First-principles data

Q: What does DFT-r2SCAN give for Zr6CoIn2 [P-62m] (remark: without LO-TO splitting)?
A: The highest Γ-point phonon frequency is 206 cm^-1.

Q: What does DFT-r2SCAN give for CdHgZn2Te4 [Cm] (+2% uniaxial strain along [100])?
A: The mean atomic volume is 32.1 Å³ per atom.

Task: estimate the SevenNet-0 (machine-learned potential) result for NiRuSc2 [P4/mmm, #123] (at 10 GPa).
Answer: mean atomic volume 15.3 Å³ per atom

Task: estimate the DFT-HSE06 result for MoNiAl [Imma].
Answer: mean density of states in a window of roughly ±0.2 eV centred on EF 0.350 states/eV per atom

Task: estimate the HISS result for SnMnSr [P4/nmm, #129] (on the lattice of BaMnSn).
Answer: net magnetic moment μ 0.00 μB per atom

Q: What does rVV10 give for Hg4At3Br5 [Cm, #8]?
A: The electron band mass is 0.27 m0.

Q: What does WC give for TaGe2 [P4/nmm]?
A: The mean atomic volume is 16.7 Å³ per atom.
In experiments on TaGe2 (P6222), the volume is 15.79 Å³/atom (diffraction).

Task: estimate the DFT-r2SCAN result for CuSrSi [P63/mmc, #194].
Answer: calculated VBM–CBM gap 0.00 eV

Q: What does AM05 give for ilmenite SnCdO3 (remark: doubtful)?
A: The average ε∞ is 4.814 and the directionally averaged long-wavelength refractive index is 2.194.

Q: What does r2SCAN+SOC give for CuAu2SbSe4 [I-42m, #121] (at 1.5 GPa)?
A: The mean density of states in a window of roughly ±0.2 eV centred on EF is 0.413 states/eV per atom.

Q: What does DFT (LDA) give for ε-Bi2O3 (-3% biaxial strain in the (100) plane)?
A: The elastic strain energy is 9.418 meV per atom and the ⟨σ∥⟩ (tension positive) is -3.022 GPa.

Task: estimate the DFT-HSE06 result for Ta2PdAu3 [P4mm].
Answer: ΔHf -0.15 eV atom⁻¹

Task: estimate the DFT-PBEsol result for HgMgSe2 [Pmc21] (remark: without LO-TO splitting).
Answer: highest Γ-point phonon frequency 278 cm^-1

Q: What does DFT (LDA) give for Ta2VGeSi5 [C2] (remark: doubtful: it includes the strain energy of another functional's geometry)?
A: The ΔHf is -0.49 eV atom⁻¹.

Q: What does PET-OMat-S (machine-learned potential) give for GaRh2Ta [I4/mmm, #139]?
A: The isotropic shear modulus μ (Hill approximation) is 56.99 GPa, the polycrystalline Young's modulus (Hill) is 156.9 GPa, the elastic stiffness coefficient c11 is 235.6 GPa, the elastic stiffness coefficient c12 is 203.7 GPa, the elastic stiffness coefficient c13 is 182.0 GPa and the elastic stiffness coefficient c33 is 304.1 GPa.

Task: estimate the SevenNet-l3i5 (machine-learned potential) result for InGaPBi [P3m1, #156].
Answer: elastic stiffness coefficient c44 16.38 GPa, VRH Poisson's ratio 0.309, longitudinal sound speed in the polycrystalline material 3.414 km s⁻¹, polycrystalline transverse sound velocity 1.794 km s⁻¹ and θD from elastic constants 192.7 K

Task: estimate the DFT-PBEsol result for ordered Ti0.5Zr0.5GeSi [F222, #22].
Answer: B0 134 GPa

Task: estimate the DFT-PBEsol result for Y2LaNO2 [P-3m1, #164].
Answer: elastic stiffness coefficient c44 115.8 GPa, direction-averaged Drude plasma frequency 4.139 eV, in-plane Drude plasma frequency 4.204 eV, Drude plasma frequency for light polarized along c 4.005 eV, mean ρ0 × λ over crystal directions 19.32 10⁻¹⁶ Ω m² and (ρλ)_ab 18.43 10⁻¹⁶ Ω m²

Task: estimate the PET-OMAD-S (machine-learned potential) result for Heusler InCu2Zr.
Answer: mean atomic volume 15.9 Å³ per atom
Measurements on it find a volume of 16.15 Å³/atom (diffraction).

Task: estimate the DFT-HSE06 result for Sc6AlGaSi4 [C2/m] (-0.8% biaxial strain in the (001) plane).
Answer: mean density of states in a window of roughly ±0.4 eV centred on EF 0.399 states/eV per atom, elastic strain energy 1.962 meV per atom and ⟨σ∥⟩ (tension positive) -2.161 GPa

Q: What does DFT (LDA) give for hcp Pd [P63/mmc, #194]?
A: The lowest zone-center optical phonon frequency (negative if imaginary) is 71.40 cm^-1.

Task: estimate the DFT-HSE06 result for CdBe3Se2Te2 [R3m, #160].
Answer: calculated minimum direct band gap 2.482 eV and harmonic mean of the directional hole effective masses 0.364 m0

Task: estimate the DFT-r2SCAN result for CuNbAl2 [P4/mmm].
Answer: B0 148 GPa

Q: What does HISS give for Pd3Ni3Na4 [Cm, #8] (remark: doubtful: the cell isn't fully relaxed)?
A: The calculated VBM–CBM gap is 0.00 eV.